Task: estimate the DFT-PBE result for the (100) surface of Hf3ZrN4 in Imm2 (4.7 Å film).
Answer: work function 3.21 eV

Task: estimate the DFT-PBE result for As substituting for S (next to 3 Sb and 3 Sn) in a sheet of SnBiSbS4 (1 in 16).
Answer: work function 5.70 eV

Q: What does DFT-PBEsol give for the (11$\bar{2}$0) surface of Mo2 N3 W1 in P$\bar{6}$m2 (film thickness 8.5 Å)?
A: The work function is 4.45 eV.

Q: What does DFT-PBEsol give for a B$_{Si}$ center in Ge1 O6 Si2 in C2 (substitution level 1/8)?
A: The cell spin magnetic moment is 1 μB and the largest local spin magnetic moment μ$_{spin}$ is 0.155 μB.

Task: estimate the DFT (r2SCAN) result for Li3 Nb1 S4 in P$\bar{4}$3m.
Answer: a-axis lattice constant 6.054 angstrom

Task: estimate the DFT-PBEsol result for the (100) surface of Br1 Cs3 I2 in Cmmm (film thickness 15.7 Å).
Answer: IP 4.81 eV

Task: estimate the PET-OMAD-S+D3(BJ) (machine-learned potential) result for β-GaS in P63/mmc.
Answer: atomic volume 20.2 Å^3/atom
In experiments on it, the volume is 21.57 Å³/atom (diffraction).

Task: estimate the DFT-PBEsol result for an O$_{N}$ center (next to 3 Ge) in ordered Ge$_{1.5}$Si$_{1.5}$N$_4$ in R3 (substitution level 1/16) (remark: doubtful).
Answer: substitution energy E$_{sub}$ -0.08 eV

Q: What does DFT-PBEsol give for Zn substituting for Al in NaAlSi in P4/nmm (under +0.75% of biaxial strain in the (001) plane, 1 in 8)?
A: The a-axis lattice constant is 4.133 angstrom, the c is 7.300 angstrom, the average distance from the impurity site to the 4 nearest atoms is 2.584 angstrom and the relative change in mean atomic volume is 0.387 %.

Q: What does DFT-PBEsol give for Mg1 Mn1 O4 Pt1 in Imma?
A: The ΔE$_f$ is -1.44 eV per atom.

Q: What does DFT (r2SCAN) give for a (110) slab of Ag1 Li1 (thickness ≈ 13 Å, Ti substituted for the outermost Li)?
A: The electron spin polarization in an energy window around E$_F$ is 37.84 % and the largest local spin magnetic moment μ$_{spin}$ is 1.424 μB.

Q: What does DFT-PBEsol give for a neutral N$_{i}$ center in C2 Si1 Ta4 Zn1 in P$\bar{6}$m2 (pure-element reservoirs, 32-atom supercell)?
A: The defect formation enthalpy ΔH$_f$ is -0.99 eV.

Q: What does PET-OMat-S (machine-learned potential) give for zinc-blende GaAs in F-43m?
A: The ΔE$_f$ is -0.33 eV per atom.
In experiments on it, the formation enthalpy is -17 kcal/mol, or -0.369 eV/atom (298 K).

Task: estimate the r²SCAN+D3(BJ)-ATM result for a neutral v$_{S}$ center (site 4 of 4) in S5 Se2 Sn4 Te1 in Cm (simulation box of 24 atoms).
Answer: cell spin magnetic moment 0.064 μB and largest local spin magnetic moment μ$_{spin}$ 0.011 μB

Task: estimate the DFT (r2SCAN) result for the (110) surface of Bi1 Li1 Mg1 in F$\bar{4}$3m (film thickness 6.9 Å).
Answer: conduction band minimum below the vacuum level 3.20 eV

Q: What does DFT-PBEsol give for CoAg2Cu in C2/m?
A: The shortest interatomic distance d$_{min}$ is 2.675 angstrom.

Task: estimate the DFT-PBE result for an Ag$_{Ge}$ center in argutite (germanium oxide) (x_Ag = 12.5%) (remark: doubtful).
Answer: cell spin magnetic moment 0.500 μB and largest local spin magnetic moment μ$_{spin}$ 0.171 μB

Q: What does DFT (LDA) give for the (010) surface of tantalum(V) oxide in Pmmn (film thickness 6.5 Å) (remark: doubtful: it includes the strain energy of another functional's geometry)?
A: The surface energy γ is 1.06 J/m^2.

Q: What does vdW-DF2 give for HfGeO4 in Cmmm?
A: The electron effective mass m* is 0.34 m_0.

Q: What does PBEsol+D3(BJ) give for S5 Se1 Sn3 in R3?
A: The hole eff. mass (directional harmonic avg.) is 0.692 m_0.

Q: What does RPBE give for the (11$\bar{2}$0) surface of Al1 As2 Au1 Li2 in R3m (film thickness 8.5 Å)?
A: The conduction band minimum below the vacuum level is 3.23 eV.

Task: estimate the PW91 result for a Zn$_{Li}$ center in dilithium selenide in Immm (12.5% Zn doping, +0.5% biaxial strain in the (110) plane) (remark: doubtful: the moment doesn't fit the electron count, so bands are partly filled on this k-mesh).
Answer: cell spin magnetic moment 0.716 μB and largest local spin magnetic moment μ$_{spin}$ 0.413 μB

Q: What does rev-vdW-DF2 give for Mo2 Se2 Te6 W1 Zr1 in Pm?
A: The crystallographic density D$_x$ is 7.634 g/cm^3, the mean nearest-neighbour (NN) spacing is 2.673 angstrom, the a-axis lattice constant is 6.163 angstrom, the cell parameter along the b axis is 3.519 angstrom, the c is 13.95 angstrom and the interaxial angle β in the conventional cell is 90.03 degrees.

Task: estimate the HSE06@PBE result for the (100) surface of O2 S1 Zn3 in Imm2 (film thickness 3.5 Å).
Answer: theoretical direct band gap 4.084 eV